B3As2Bi [P3m1, #156], on the lattice of B3As2Sb | PBEsol | mean nearest-neighbor separation: 2.071 angstrom | mean Bi-site bond distance (CN = 4): 2.242 angstrom
NbAu3Se2Te2 [Cmm2, #35] | PBEsol (remark: doubtful) | static dielectric constant κ: 10.9
AgK2Sb [Cmcm, #63], -0.75% uniaxial strain along [100] | B3PW91 | cell volume per atom: 35.2 Å3/atom [expt.: unstrained AgK2Sb (C2221): volume 33.97 Å³/atom (diffraction)]
Zn3SnSe3Te [P3m1, #156] | HSE06 (remark: doubtful: it includes the strain energy of another functional's geometry) | E_f: -0.60 eV per atom
Rb2NaRhBr6 [P-3m1] | r2SCAN | orientationally averaged effective hole mass (harmonic average): 3.348 m₀
SnBa2O4 [P21/m, #11] | PBEsol | calculated band gap: 2.83 eV
PbPo [F-43m, #216] | r2SCAN | cell volume per atom: 51.1 Å3/atom [expt.: PbPo (Fm-3m): volume 35.77 Å³/atom (diffraction)]
Au4CuMg2 [I4/mmm, #139] | r2SCAN+rVV10 (remark: doubtful) | electronic DOS in a window of about ±0.2 eV centered on the Fermi energy: 0.324 states/eV per atom
ZnHgSSe [P63mc, #186] | PBEsol | elastic constant C33: 108.8 GPa | elastic constant C44: 18.68 GPa | νH: 0.347 | isotropic aggregate VP: 3.705 km/s | transverse sound velocity vt of the polycrystalline aggregate: 1.793 km/s | Debye temperature from elastic wave velocities: 208.7 K
ZnMo6Si [Pm-3, #200] | PET-MAD-S 1.6 (machine-learned potential) | GH: 118.1 GPa | Hill Young's modulus EH: 294.6 GPa | elastic constant C11: 433.4 GPa | elastic constant C12: 74.86 GPa | elastic constant C44: 88.73 GPa | νH: 0.247
TlRb2CsCl6 [R3, #146] | SG4 | GH: 4.47 GPa | Hill Young's modulus EH: 11.99 GPa | elastic constant C11: 21.22 GPa | elastic constant C12: 12.58 GPa | elastic constant C13: 9.55 GPa
Ga2Mo3TiC2 [P3m1, #156] | r2SCAN+SOC | calculated band gap: 0.00 eV
InZnPdBa [R3m, #160] | LDA | lowest Γ-point phonon frequency excluding acoustic modes (imaginary reported as negative): 68.35 cm-1
SnAu4Ag [F-43m, #216] | MACE-MPA-0 (machine-learned potential) (remark: without LO-TO splitting) | highest optical phonon frequency at Γ: 197 cm-1
VYO4 [P4/nbm, #125] | r2SCAN (remark: without LO-TO splitting) | highest optical phonon frequency at Γ: 818 cm-1 [expt.: VYO4 (I41/amd): highest zone-centre phonon 891.1 cm⁻¹ (Raman)]
CuGaSeS [Cc] | HSE06 | frequency of the highest optical mode at Γ in the computed cell: 345.8 cm-1 | enthalpy of mixing ΔH_mix from the I-42d end members CuGaSe2 and CuGaS2: 5.429 meV atom⁻¹